{"compound": "Fe6Co2PtNi", "space_group": "P4mm", "method": "DFT-HSE06", "calculated bandgap energy [eV]": 0.00}
{"compound": "C6H18Cr2N12", "space_group": "R-3", "method": "DFT-HSE06", "calculated bandgap energy [eV]": 4.69}
{"compound": "Co2FeSi", "space_group": "P42/mmc", "method": "PBEsol+DMFT", "calculated bandgap energy [eV]": 0.00}
{"compound": "FeMn2S4", "space_group": "C2/m", "method": "DFT-r2SCAN", "remark": "doubtful: the cell isn't fully relaxed", "calculated bandgap energy [eV]": 0.00}
{"compound": "C6H9N3S2", "space_group": "P2_1", "method": "HSE06+D3(BJ)", "calculated bandgap energy [eV]": 2.77}
{"compound": "Cu4AgAl5", "space_group": "P4/mmm", "system": "ε = +2.4% along [110], all other strain components zero", "method": "DFT-HSE06", "calculated bandgap energy [eV]": 0.00}
{"compound": "Bi2WO6", "space_group": "Aea2", "system": "(001) biaxial strain, ε_∥ = -4.5%, ε_⊥ = 0", "method": "SCAN", "calculated bandgap energy [eV]": 2.18}
{"compound": "LaAg2BiO2Se2", "space_group": "P4mm", "method": "PBE0", "calculated bandgap energy [eV]": 1.80}
{"compound": "Re3S4Se2", "space_group": "P3m1", "method": "r²SCAN+D3(BJ)", "calculated bandgap energy [eV]": 0.00}
{"compound": "LuSe5", "space_group": "Cmcm", "system": "at a pressure of 4.5 GPa", "method": "HSE06+D3(BJ)", "calculated bandgap energy [eV]": 0.00}
{"compound": "Sc4SSeTe4", "space_group": "Cm", "method": "DD-RSH-CAM", "calculated bandgap energy [eV]": 1.35}
{"compound": "Ga8TeSe4S3", "space_group": "P3m1", "system": "at a pressure of 2 GPa", "method": "rev-vdW-DF2", "calculated bandgap energy [eV]": 0.17}
{"compound": "C6H2F4", "space_group": "P2_1/c", "method": "vdW-DF3-opt2", "calculated bandgap energy [eV]": 3.71}
{"compound": "MgCd2F6", "space_group": "P-31m", "method": "DFT-r2SCAN", "calculated bandgap energy [eV]": 4.30}
{"compound": "C8H8Cl4", "space_group": "P2_1/c", "method": "HSEsol+SOC", "calculated bandgap energy [eV]": 4.94}
{"compound": "ZrSi2GeO8", "space_group": "Cm", "method": "DFT-HSE06", "calculated bandgap energy [eV]": 5.59}
{"compound": "InSbSe4", "space_group": "P1", "method": "HSE06+D3(BJ)", "calculated bandgap energy [eV]": 0.00}
{"compound": "InPd4NiSn2", "space_group": "Amm2", "method": "DFT-r2SCAN", "calculated bandgap energy [eV]": 0.00}
{"compound": "Fe3Al", "space_group": "Fm-3m", "system": "-3.6% uniaxial strain along [111]", "experiment": "unstrained Fe3Al (Fm-3m): band gap 0 eV (metallic, no gap)", "method": "HISS", "calculated bandgap energy [eV]": 0.00}
{"compound": "Pd3Pt2Ni3", "space_group": "R3m", "system": "at 16 GPa", "method": "DFT-r2SCAN", "calculated bandgap energy [eV]": 0.00}
{"compound": "CdZn4Se5", "space_group": "I-4m2", "experiment": "Cd0.2Zn0.8Se (alloy, zincblende, F-43m): band gap 2.37 eV (film, 300 K, spectroscopic ellipsometry)", "method": "DFT-HSE06", "calculated bandgap energy [eV]": 2.10}
{"compound": "Sr3C", "space_group": "Cmme", "method": "r²SCAN+SOC", "calculated bandgap energy [eV]": 0.00}
{"compound": "L12 TiNi3", "space_group": "Pm-3m", "method": "DFT-HSE06", "calculated bandgap energy [eV]": 0.00}
{"compound": "GaSeBr7", "space_group": "Pc", "system": "ε = +2% along [100], all other strain components zero", "method": "HSE06+D3(BJ)", "calculated bandgap energy [eV]": 3.16}
{"compound": "AlIn2Se3", "space_group": "P1", "method": "sX-LDA", "calculated bandgap energy [eV]": 1.45}
{"compound": "NaS", "space_group": "Cmce", "method": "DFT-HSE06", "remark": "doubtful: it relaxed to a cell whose proportions differ from the given one's by over 8%", "calculated bandgap energy [eV]": 2.89}
{"compound": "Ta4Pt5Pd", "space_group": "P4/mmm", "system": "uniaxial strain ∥ [100]: +1.5%", "method": "DFT-PBEsol", "calculated bandgap energy [eV]": 0.00}
{"compound": "SnS2", "space_group": "Fd-3m", "system": "at a pressure of 1 GPa", "experiment": "SnS2 (P-3m1) at ambient pressure: band gap 2.34 eV (indirect absorption edge at 5-300 K)", "method": "GLLB-SC", "calculated bandgap energy [eV]": 2.43}
{"compound": "wurtzite AlN", "system": "+3% shear deformation between [1-100] and [11-20]", "experiment": "unstrained AlN (P63mc): band gap 6.28 eV", "method": "DFT-HSE06", "calculated bandgap energy [eV]": 5.61}
{"compound": "In2AlGaSe6", "space_group": "R3m", "system": "uniaxial strain ∥ [11-20]: -0.75%", "method": "HSE06+D3(BJ)", "calculated bandgap energy [eV]": 1.41}
{"compound": "PbCaSn2O6", "space_group": "P4/mmm", "method": "DD-r²SCANH", "calculated bandgap energy [eV]": 4.24}
{"compound": "Y5NiSe4", "space_group": "I4/m", "system": "+2.4% biaxial strain in the (001) plane", "method": "DFT-r2SCAN", "calculated bandgap energy [eV]": 0.00}